First-principles data

Mg3Zn5O8 in P3m1, +2% biaxial strain in the (11-20) plane, other dimensions held by MACE-MPA-0+D3(BJ) (machine-learned potential) => E(ε) − E(0) 8.447 meV atom⁻¹, average in-plane stress (tensile positive) 5.374 GPa
Al2 N4 Sc1 Y1 in P2/m by DFT (PBE) => mean atomic volume 10.9 Å3/atom
C3 Nb3 Y1 in P6̄m2, (0001) in-plane biaxial strain of +3%, no out-of-plane cell relaxation by WC => calculated electronic band gap 0.00 eV
InAuSb2 in P-4m2 by PBEsol+D3(BJ) => mean atomic volume 30.3 Å3/atom
O3-LiNiO₂, (0001) biaxial strain, ε = +1.5% by revPBE => magnetic moment 0.25 μ_B/atom
Cd2 Mg1 Se3 in Imm2 by PBEsol+D3(BJ) => hole effective mass (harmonic mean over directions) 0.283 m₀
Br1 H1 Sr1 in P4/nmm, at the lattice parameters of SrHI by DFT (r2SCAN) => calculated smallest direct gap 4.447 eV
Al5 Cu5 Ru2 in R3 by DFT (PBE) => electronic DOS in a window of about ±0.4 eV centered on the Fermi energy 0.442 states/eV per atom
rhombohedral Sb2Se3 in R-3m by PBE+D3 => mean atomic volume 27.3 Å3/atom [experiment: Sb2Se3 (Pnma): volume 27.09 Å³/atom (diffraction)]
gamma-TiAl in P4/mmm, (100) in-plane biaxial strain of +2.4%, no out-of-plane cell relaxation by DFT (LDA) => electronic DOS in a window of about ±0.2 eV centered on the Fermi energy 0.899 states/eV per atom, ⟨vF⟩ 3.745 10⁵ m/s, E(ε) − E(0) 15.83 meV atom⁻¹, average in-plane stress (tensile positive) 6.416 GPa
Mn4 O6 Sr1 in P4̄m2 by PBE+U => magnetic moment 0.00 μ_B/atom
Nd2CuO4 in I4/mmm, +4.5% uniaxial strain along [100] by DFT (r2SCAN) (remark: doubtful: the cells may be in different spin or electronic states, so their differences needn't come from the stated change) => electronic DOS in a window of about ±0.2 eV centered on the Fermi energy 0.335 states/eV per atom, degree of spin polarisation around EF 74.28 %, highest spin moment of any atom 2.615 Bohr magnetons [experiment: Nd2CuO4 (I4/mmm): ordered moment 1.3 μB (for Nd, roughly, at 0.4 K, by neutron scattering, on a single crystal)]
A15 V₃Sn by DFT (PBE) => length of lattice vector a 4.963 Å, density 7.376 g/cm^3, avg. NN distance rNN 2.555 Å, distance from vanadium to the closest atom in its first coordination shell 2.482 Å, maximum first-shell bond length around vanadium 3.039 Å [experiment: a = 4.96 Å (beta-W type, polycrystal, X-ray diffraction)]
Hf1 O6 Pb2 Ti1 in P4/mmm by DFT (PBEsol) => hole effective mass (harmonic mean over directions) 0.439 m₀
As2 Ga3 P1 in P3m1, (0001) in-plane biaxial strain of +1.5%, no out-of-plane cell relaxation by DFT (PBE) => avg. NN distance rNN 2.456 Å, distance from phosphorus to the closest atom in its first coordination shell 2.398 Å, maximum first-shell bond length around phosphorus 2.462 Å
Al1 O3 Sc1 in I4/mcm, at p = 16 GPa by MS2 => calculated smallest direct gap 3.085 eV